* C16 Zr2Ni [#140]: r2SCAN-L volume 18.5 Å³/atom [expt.: volume 18.32 Å³/atom (diffraction)]
* Ba2YGaTe5 [Cmc21]: r2SCAN0 volume 36.1 Å³/atom [expt.: volume 34.73 Å³/atom (153 K, diffraction)]
* zincblende BeTe: rev-vdW-DF2 volume 22.6 Å³/atom
* RbCuZrSe3 [#63]: r2SCAN+D4 volume 25.2 Å³/atom
* Al [Fm-3m]: PBEsol volume 16.2 Å³/atom [expt.: volume 16.60 Å³/atom (diffraction)]
* bixbyite-type Tm2S3: r2SCANh volume 24.3 Å³/atom [expt.: volume 24.35 Å³/atom (diffraction)]
* columbite MnNb2O6: r2SCAN+U volume 11.8 Å³/atom [expt.: volume 11.73 Å³/atom (diffraction)]
* Sr2Bi2O5 [#62]: r2SCAN0 volume 18.7 Å³/atom